dicopper tin trisulfide (Cmc21), (100) surface, film 11.4 angstroms in thickness
functional: GGA-PBEsol
ionization potential: 4.9 eV
experiment: Cu2SnS3 (Cc): ionisation energy = 5.18 eV (powder, photoemission yield spectroscopy)

KMnVF6 (P312), (11-20) surface, film 8.2 angstroms in thickness
functional: HSE06
ionization potential: 6.7 eV

MgCd2S2Se (Imm2), (100) surface, film 10.4 angstroms in thickness
functional: HISS
ionization potential: 7.0 eV

Cs2AgCuO4 (Amm2), (010) surface, film 7.8 angstroms in thickness
functional: HISS
ionization potential: 5.5 eV

CuHgSI (Pna21), (010) surface, 4.2 Å film
functional: GGA-PBEsol
ionization potential: 5.3 eV

In4Se3S, two-dimensional crystal
functional: HISS
remark: doubtful
ionization potential: 6.9 eV

Hf3PtSe8 (C2/m), sheet, 2 layers
functional: rVV10
ionization potential: 5.5 eV

Li2MgTiO4 (I-4m2), (100) surface, film 10.1 angstroms in thickness
functional: WC
ionization potential: 5.5 eV

ReTe2, neutral Te vacancy (site 3 of 4) in a sheet, 36-atom cell
functional: TASK
ionization potential: 4.3 eV

CsFeGaF6 (P312), (11-20) surface, 5.4 Å film
functional: LDA
ionization potential: 3.2 eV

SrCuInSe3 (P21/m), (010) surface, film 8.1 angstroms in thickness
functional: HSE06
ionization potential: 5.7 eV

LiZnCl3, neutral Cl monovacancy (V(Cl)) (4-fold site) in a sheet, 40-site supercell
functional: HSE06
remark: doubtful
ionization potential: 5.4 eV